Simulation summary

| Formula | Symmetry | System | Functional | Remark | Volume [A^3/atom] | observed |
|---|---|---|---|---|---|---|
| Ti2TaSn | P42/mmc | - | r2SCAN | - | 18.1 | - |
| AgCuCdSiSe4 | I-4 | - | optB88-vdW | - | 25.1 | - |
| COTe | R3m | - | PBEsol+D3(BJ) | - | 24.0 | - |
| Mo2NbVSe8 | Pmm2 | - | HSE06+D3(BJ) | - | 19.2 | - |
| C4O2Se4 | P21/c | - | r2SCAN+D3(BJ)-ATM | - | 19.2 | - |
| AsFCl2 | Cm | under an applied pressure of 4 GPa | PET-MAD-S 1.6+D3(BJ) (machine-learned potential) | doubtful: it relaxed to a cell whose proportions differ from the given one's by over 8% | 20.7 | - |
| PbCdSn4S6 | P2/m | - | PBEsol | - | 23.4 | - |
| Ca2CrNbO6 | C2/m | - | MACE-MPA-0+D3(BJ) (machine-learned potential) | - | 11.8 | - |
| In2Sn7 | P-31m | - | PBEsol | - | 26.4 | - |
| TaCo2Al5 | I4/mmm | under an applied pressure of 3 GPa | r2SCAN | - | 13.2 | - |
| CoWSb2 | P63/mmc | - | LDA | - | 17.7 | - |
| Zr3Ni2Si3Ge | Cm | - | HSE06 | - | 15.5 | - |
| C8H20Cu2I2N4S4 | P-1 | under an applied pressure of 1 GPa | MACE-MPA-0+D3(BJ) (machine-learned potential) | - | 11.9 | C8H20Cu2I2N4S4 (P-1) at ambient pressure: volume 12.75 Å³/atom (296 K, diffraction) |
| B2 ruthenium aluminide | - | - | HSE06 | - | 13.1 | volume 13.39 Å³/atom (diffraction) |
| ordered PbSe0.8Te0.2 | I4/mmm | - | r2SCAN | - | 30.6 | - |
| Cd6ZnS2Se5 | R3m | -2.4% biaxial strain in the (0001) plane | PBEsol | - | 25.7 | - |
| AlGa4NAs4 | R3m | - | GFN1-xTB (tight binding) | - | 21.3 | - |
| La6GdSe8 | Fm-3m | - | PET-OMat-S (machine-learned potential) | - | 29.9 | - |
| BaCa2NP | P4/mmm | under an applied pressure of 3 GPa | OFR2 | - | 22.9 | - |
| Fe14AlGe | Cmmm | - | HSE06 | doubtful | 12.6 | - |
| VPdS2 | P-6m2 | - | OFR2 | - | 15.6 | - |
| MgGa2SSe3 | P1 | - | PBEsol | - | 24.3 | - |
| ScSbS | P4/nmm | +1.5% [001] uniaxial strain | r2SCAN | - | 22.1 | - |
| Pd7Ge3Si | P-6m2 | - | SevenNet-l3i5 (machine-learned potential) | - | 15.8 | - |
| Sr3Mg2P4 | C2/m | +2% biaxial strain in the (100) plane | vdW-DF2 | - | 26.6 | - |
| Rb2AgAuH6 | I4/mmm | - | PET-MAD-S 1.6 (machine-learned potential) | - | 15.6 | - |
| ScMnPt2 | P4/mmm | - | SevenNet-0 (machine-learned potential) | - | 16.3 | - |
| Tl2MnGeTe4 | I-42m | - | r2SCAN | - | 32.2 | volume 30.70 Å³/atom (175 K, diffraction) |
| Ga6O | R-3m | - | HSE06 | - | 20.7 | - |
| Ni6Zn2N | P4/mmm | - | r2SCAN-L | - | 10.9 | - |
| ordered Hf0.5Zr0.5I2Cl | C2 | - | rev-vdW-DF2 | - | 34.5 | - |
| NiCuAl2 | Imm2 | - | r2SCAN | - | 12.7 | - |